DFT results

We ran GGA-PBE on MgCd2S3 (P3m1) and found that its V/N is 25.1 Å³/atom. When unstrained ZrRu (Pm-3m) is measured, the volume is 17.21 Å³/atom (diffraction). We ran DFT-LDA on B2 ZrRu (Pm-3m) ((001) in-plane biaxial strain of +2.4%) and found that its V/N is 17.1 Å³/atom. Experimentally, ScP (Fm-3m) at ambient pressure has a volume of 18.74 Å³/atom (diffraction). When rock-salt ScP (Fm-3m) (at 16 GPa) is calculated with GGA-PBEsol, the V/N is 16.0 Å³/atom. When Cr2CO (R-3m) is calculated with PET-OMat-S (machine-learned potential) (remark: not the ground state), the V/N is 10.2 Å³/atom. We ran SevenNet-0 (machine-learned potential) on Hf2CoNi3Si4 (C222) (-1.5% biaxial strain in the (001) plane) and found that its V/N is 13.4 Å³/atom. When ordered Mo0.5W0.5 (P3m1) is calculated with PET-OMAD-S (machine-learned potential), the V/N is 16.0 Å³/atom. When K2AgF3 (P-3m1) is calculated with GGA-PBEsol, the V/N is 17.1 Å³/atom. When LaThRu6B4 (P6/mmm) ((10-10) in-plane biaxial strain of -3%) is calculated with MACE-MPA-0 (machine-learned potential), the V/N is 13.5 Å³/atom. When KSb2 (Fd-3m) is calculated with GGA-PBEsol, the V/N is 31.4 Å³/atom. We ran PET-OMAD-S (machine-learned potential) on NbW2CN2 (P-6m2) and found that its V/N is 10.4 Å³/atom. When HfCoSi (F-43m) is calculated with PET-OMat-S (machine-learned potential), the V/N is 16.1 Å³/atom. When AgNiVO4 (Pnma) is calculated with PBE+U, the V/N is 12.2 Å³/atom. When GeZr2O6 (I4/mmm) is calculated with GGA-PBEsol, the V/N is 10.4 Å³/atom. When ordered Mg0.2Zn0.8O (R3m) ((0001) in-plane biaxial strain of +4.5%) is calculated with MACE-MPA-0+D3(BJ) (machine-learned potential), the V/N is 12.8 Å³/atom. When CuSrH3 (Pm-3m) is calculated with GGA-PBE, the V/N is 10.7 Å³/atom. When Ga2AlP2As (I-4m2) is calculated with GFN1-xTB (tight binding), the V/N is 22.4 Å³/atom. Experimentally, InP (F-43m) has a volume of 25.27 Å³/atom (diffraction). When wurtzite InP is calculated with GFN1-xTB (tight binding), the V/N is 26.7 Å³/atom. We ran GGA-PBEsol on BaFe2PbO6 (P4/mmm) and found that its V/N is 11.5 Å³/atom. When WSSe (P-3m1) is calculated with GFN1-xTB (tight binding), the V/N is 17.9 Å³/atom. We ran GFN1-xTB (tight binding) on ordered InP0.5As0.5 (P-4m2) ((001) in-plane biaxial strain of +2.4%) and found that its V/N is 27.6 Å³/atom. When TaP (P63/mmc) is calculated with GGA-PBE, the V/N is 15.8 Å³/atom. When HfVNb2N4 (P2/m) is calculated with DFT-LDA, the V/N is 10.1 Å³/atom. When YPd3N2I2 (Cc) ((001) in-plane biaxial strain of -3%) is calculated with GGA-PBE, the V/N is 22.3 Å³/atom. We ran PET-OMAD-S (machine-learned potential) on PtNiSi2 (Pmn21) and found that its V/N is 13.4 Å³/atom.